Simulation summary

Experimentally, Na3P (P63/mmc) has a volume of 23.32 Å³/atom (165 K, diffraction). hexagonal Na3P [P63/mmc] was studied in GGA-PBEsol, where its volume equals 23 Å³/atom.

CdBeGe2As4 [I-4, tetragonal] (+1% uniaxial deformation along [001]) was studied in HSE, where its lattice constant a equals 5.642 Å, its lattice constant c equals 11.31 Å, its density equals 5.223 g/cm³, its mean distance to the nearest neighbour equals 2.375 Å, its shortest distance from Ge to its first shell of neighbours equals 2.438 Å and its longest distance from Ge to its first shell of neighbours equals 2.469 Å.

Within SevenNet-0 (machine-learned potential), Fe2Al3Ga [C2] is found to have a bulk modulus of 123 GPa.

Within GGA-PBEsol, MoAs2 [C2/m] (at 20 GPa) is found to have an elastic Debye temperature of 493.4 K.

Within r²SCAN, TaLiNa2O4 [Cm, monoclinic] is found to have a mean distance from Li to its 6 nearest neighbours of 2.350 Å and a mean distance from Na to its 6 nearest neighbours of 2.363 Å.

HfTi2CN2 [Imm2, orthorhombic] was studied in GGA-PBEsol, where its resistivity at 300 K equals 16 μΩ cm.

Within TASK, GaIn4N5 [I-4, tetragonal] is found to have an electron effective mass of 0.07 m_e.

AlAu2BaGe [F222, orthorhombic] was studied in GGA-PBEsol, where its volume equals 22 Å³/atom.

Al3CoIr2 [P4/mmm, tetragonal] was studied in GGA-PBEsol (remark: without LO-TO splitting), where its highest zone-center phonon equals 433 cm-1.

CuAu-I-type PdMn was studied in SCAN, where its magnetic moment equals 0.0 μB/atom.

Within GGA-PBEsol, Sn3Cd3S4Se2 [P3m1, trigonal] is found to have a lowest optical phonon at the zone centre (negative if imaginary) of 38.24 cm⁻¹.

As measured, unstrained Cu2BaGeSe4 (trigonal, P31) has a band gap of 1.88 eV (single crystal). Within HSE, Cu2BaGeSe4 [I222, orthorhombic] (biaxially strained by +1.5% in the (001) plane) is found to have a calculated band gap of 1.3 eV.

Al2CuV [P4/mmm, tetragonal] (constrained to the VPtAl2 lattice) was studied in DFT-LDA, where its density of states within about 0.2 eV of the Fermi level equals 0.458 states/eV per atom and its mean Fermi velocity equals 3.615 10⁵ m/s.

Within r²SCAN, VFeAg2S4 [Amm2, orthorhombic] (remark: not the ground state) is found to have a magnetic moment of 0.1 μB/atom.

MnScGe [P-62m, hexagonal] was studied in HSE12s, where its volume equals 19 Å³/atom.

Al3CuNiCo [P3m1, trigonal] was studied in MS-PBEl, where its density of states within about 0.2 eV of the Fermi level equals 0.411 states/eV per atom.

Within HSE, Zr3S4Te2 [P-3m1, trigonal] (remark: doubtful: it includes the strain energy of another functional's geometry) is found to have a formation energy of -1.5 eV/atom.

Sc4O [Pm-3m] was studied in r²SCAN, where its calculated band gap equals 0.0 eV.

Within mBJ, Ca2SSe [R-3m] (+1.5% uniaxial strain along [0001]) is found to have a calculated band gap of 3.0 eV.

Within PET-OMat-S (machine-learned potential), Mg4SSe2Te [R3m, rhombohedral] (remark: without LO-TO splitting) is found to have a highest zone-center phonon of 348 cm-1.

ZnBa2O3 [Pnma, orthorhombic] (constrained to the Sr2ZnO3 lattice) was studied in GGA-PBEsol, where its lowest optical phonon at the zone centre (negative if imaginary) equals 50.85 cm⁻¹.

Zn2HgSe2Te [Cm] was studied in HSE, where its calculated band gap equals 0.3 eV.

CdHgZn3S5 [Imm2] was studied in Stillinger-Weber (force field), where its bulk modulus equals 76 GPa.

Within TM, CdPt5As [P4/mmm] is found to have a calculated band gap of 0.0 eV.